{"formula": "tetragonal LiTiO2", "sg": "I41/amd, No. 141", "xc": "DFT-PBEsol", "calculated band gap E_g [eV]": 0.00}
{"formula": "zinc-blende beryllium telluride", "lab value": "band gap 2.8 eV", "xc": "GW (G0W0 from PBE)", "calculated band gap E_g [eV]": 2.82}
{"formula": "rock-salt LaS", "sg": "Fm-3m", "case": "+3% biaxial strain in the (001) plane", "lab value": "unstrained LaS (Fm-3m): band gap 0 eV (a metal, no gap)", "xc": "RPBE", "calculated band gap E_g [eV]": 0.00}
{"formula": "cubic Mg3PbSe4", "sg": "P-43m, No. 215", "xc": "mBJ", "calculated band gap E_g [eV]": 2.31}
{"formula": "tetragonal SrCaTe2", "sg": "P4/mmm, No. 123", "xc": "revPBE+D3(BJ)", "calculated band gap E_g [eV]": 1.62}
{"formula": "rutile ZnF2", "sg": "P42/mnm", "lab value": "band gap 7.0 eV", "xc": "GW (G0W0 from PBE)", "calculated band gap E_g [eV]": 7.07}
{"formula": "InBN2", "sg": "P-4m2", "case": "-0.5% biaxial strain in the (110) plane", "xc": "WC", "calculated band gap E_g [eV]": 0.90}
{"formula": "cubic yttrium palladium bismuthide (YPdBi)", "sg": "F-43m, No. 216", "case": "on the lattice of YNiBi", "lab value": "unstrained YPdBi (F-43m): band gap 0.1 eV (4.6 K, scanning tunnelling spectroscopy)", "xc": "DFT (LDA)", "calculated band gap E_g [eV]": 0.20}